Calculated properties

According to r2SCAN meta-GGA, sodium pyrosilicate (Na6Si2O7) [P1] has a volume per atom of 12.7 Å3/atom.
According to r2SCAN+rVV10, KSr2Mg2P3 [R-3m] has a volume per atom of 26.8 Å3/atom.
According to r2SCAN meta-GGA, lithium barium phosphate (LiBaPO4) [P31c] has a volume per atom of 14.1 Å3/atom.
According to r2SCAN+rVV10, (N4H4)(Cl2)2 [P-1] has a volume per atom of 13.9 Å3/atom.
According to r2SCAN meta-GGA, wurtzite CoO [P63mc] has a volume per atom of 11.5 Å3/atom. As measured, CoO (Fm-3m) has a volume of 9.68 Å³/atom (diffraction).
According to r2SCAN meta-GGA, Ba2HoRuO6 [Fm-3m] has a volume per atom of 14.5 Å3/atom. As measured, it has a volume of 14.51 Å³/atom (diffraction).
According to r2SCAN meta-GGA, GdMn2B6 [Immm] has a volume per atom of 9.2 Å3/atom.
At the r2SCAN+rVV10 level, CsCuCd2Se3 [P4_2/mmc] shows a volume per atom of 28.1 Å3/atom.
At the r2SCAN+rVV10 level, Li2BeC [P6_3/mmc] shows a volume per atom of 8.2 Å3/atom.
At the r2SCAN+rVV10 level, Na2LiLuBi2 [P-4m2] shows a volume per atom of 30.6 Å3/atom.
At the r2SCAN meta-GGA level, Zr2TlGe2Te2 [I4/mmm] shows a volume per atom of 24.3 Å3/atom.
At the r2SCAN meta-GGA level, Ca3PrPd2Zn2 [P4/mmm] shows a volume per atom of 23.2 Å3/atom.
At the r2SCAN+rVV10 level, lithium cuprate (Li2CuO2) [Immm] shows a volume per atom of 9.6 Å3/atom. Experimentally, it has a volume of 9.80 Å³/atom (diffraction).
According to r2SCAN+U, Fe3O2(SO4)2 [P-1] has a volume per atom of 11.6 Å3/atom.
According to r2SCAN meta-GGA, Na3AlAs2 [Ibam] has a volume per atom of 24.0 Å3/atom.
According to r2SCAN meta-GGA, Ra2BaAsAt3 [Pmmm] has a volume per atom of 52.2 Å3/atom.